DFT results

| crystal | space group | case | lab value | theory | remark | result |
|---|---|---|---|---|---|---|
| Cu2MnSiSe4 | I-42m | - | - | r2SCAN+rVV10 | - | maximum local spin moment 4.404 μB |
| rhombohedral NaIrF₆ | #148 | +3% [11̄00] uniaxial strain | - | DFT-r2SCAN | doubtful: the cells may be in different spin or electronic states, so their differences needn't come from the stated change | maximum local spin moment 1.066 μB; strain energy -10.45 meV/atom |
| rhombohedral MnTiF₆ | #148 | same cell size and shape as MnNiF₆ | - | DFT-HSE06 | - | maximum local spin moment 4.430 μB |
| AcCuSeO6 | P312 | - | - | r2SCANh | - | maximum local spin moment 0.992 μB |
| cubic Fr₂MoAgBr₆ | #225 | - | - | optB88-vdW | - | maximum local spin moment 2.527 μB |
| CsOsF6 | R-3m | - | - | DFT-r2SCAN | - | maximum local spin moment 1.675 μB |
| tetragonal Pt₃Ni₂Au | #123 | - | - | DFT-HSE06 | - | maximum local spin moment 1.331 μB |
| trigonal Cs₂BaMnBr₆ | #164 | same cell size and shape as Cs₂SrMnBr₆ | - | MGGAC | - | maximum local spin moment 4.581 μB |
| monoclinic La₂CrMoO₈ | #5 | +3% [001] uniaxial strain | - | TM | - | maximum local spin moment 1.684 μB |
| monoclinic NiP₂O₆ | #12 | - | - | vdW-DF | - | maximum local spin moment 1.626 μB |
| orthorhombic VCrPt₄ | #47 | +3% [010] uniaxial strain | - | DFT-HSE06 | doubtful: the cells may be in different spin or electronic states, so their differences needn't come from the stated change | maximum local spin moment 3.578 μB; strain energy 1.225 meV/atom; uniaxial normal stress (compression negative) 2.683 GPa |
| trigonal MnSb₂O₆ | #162 | - | MnSb2O6 (P321): ordered moment 4.6 μB (for Mn, at 2.6 K, by neutron diffraction, on a powder) | DFT-r2SCAN | - | maximum local spin moment 4.490 μB |
| hexagonal CsNdS₂ | #194 | ε_biax = +3% in the (0001) plane | - | WC | - | maximum local spin moment 3.453 μB |
| wolframite-type NiMoO4 | P2/c | +2.4% uniaxial strain along [100], other dimensions held | unstrained NiMoO4 (C2/m): ordered moment 1.62 μB (for Ni, 1.5 K, neutron powder diffraction) | r2SCAN+rVV10 | not the ground state | maximum local spin moment 1.683 μB |
| tetragonal Na₂MoOF₅ | #107 | - | - | WC | - | maximum local spin moment 0.833 μB |
| orthorhombic CuGeO₃ | - | ε_biax = +0.5% in the (001) plane | - | HSE06+D3(BJ) | not the ground state | maximum local spin moment 0.777 μB; strain energy 0.343 meV/atom; average in-plane stress (tensile positive) 0.918 GPa |